Computed values

## Pb2HfTiO6 [P4mm], +1% uniaxial strain along [001], other dimensions held
DFT (PBEsol) results
ΔE vs. the undeformed cell: 0.399 meV atom⁻¹
uniaxial stress (tension positive): 1.346 GPa

## HfTi₂VO₈ [Imm2]
WC results
remark: doubtful: it includes the strain energy of another functional's geometry
E_f: -3.11 eV atom⁻¹

## NaLi₂Bi₃S₆ [C2/m], +1.5% biaxial strain in the (010) plane
DFT (r2SCAN) results
lowest zone-centre optic mode frequency (negative when imaginary): -68.98 cm⁻¹
⟨ε∞⟩: 8.140
mean long-wavelength refractive index: 2.853

## ordered Ge₀.₂₅Sn₀.₇₅O, 2D sheet
HSE06@PBE results
electron affinity: 2.48 eV

## AlN [F-43m]
DFT (PBE) results
remark: without LO-TO splitting
top zone-centre optical mode: 635 cm⁻¹
measured: AlN (F-43m): highest zone-centre phonon = 646 cm⁻¹ (film, infrared spectroscopic ellipsometry)

## ordered Hf₀.₂Ti₀.₈N [R3̄m], +2% biaxial strain in the (0001) plane
PET-OMAD-S (machine-learned potential) results
volume per atom: 9.9 A^3/atom

## InGe [F4̄3m], at 4 GPa
DFT (PBEsol) results
lattice parameter along the a axis: 5.957 Å
mass density: 5.889 g/cm^3
mean NN distance: 2.580 Å
avg. NN distance at the In site (4 neighbors): 2.580 Å

## HfZrNi2Sn2 [R3m], +1% uniaxial strain along [0001]
DFT (PBE) results
calculated band-gap energy: 0.43 eV

## W [Im-3m]
EAM (force field) results
bulk modulus K: 308 GPa
measured: bulk modulus = 311.5 GPa

## SnPtS₃Se [P3m1], -2.4% biaxial strain in the (0001) plane, other dimensions held
PBE+D3(BJ) results
ΔE vs. the undeformed cell: 15.77 meV atom⁻¹
direction-averaged in-plane stress σip (positive for tension): -5.216 GPa

## ordered Mg₀.₂Zn₀.₈O [R3m], +1% biaxial strain in the (0001) plane
DFT (PBEsol) results
lattice parameter along the a axis: 3.255 Å
cell parameter along the c axis: 39.00 Å
mass density: 5.093 g/cm^3
mean NN distance: 1.975 Å
minimum distance from Zn to its nearest neighbors: 1.972 Å
longest Zn bond length in the first coordination shell: 1.986 Å

## ordered PdIn₁.₅Al₀.₅ [Cmmm]
DFT (PBEsol) results
E_f: -0.43 eV atom⁻¹

## TiMoSe₂Te₂ [P6̄m2], +0.8% biaxial strain in the (0001) plane
DFT-LDA results
density of electronic states g(E) within roughly 0.2 eV on either side of the Fermi level: 0.470 states/eV per atom

## TaNbP2 [Imm2], +2.25% uniaxial strain along [010], other dimensions held
DFT (PBE) results
mean NN distance: 2.553 Å
minimum distance from P to its nearest neighbors: 2.546 Å
longest P bond length in the first coordination shell: 2.569 Å

## Cs₂BiVO₄ [C2]
hybrid DFT (HSE06) results
net magnetization: 0.25 μ_B/atom

## PtNi₆ [C2/m], no spin
WC results
remark: doubtful
density of electronic states g(E) within roughly 0.4 eV on either side of the Fermi level: 1.960 states/eV per atom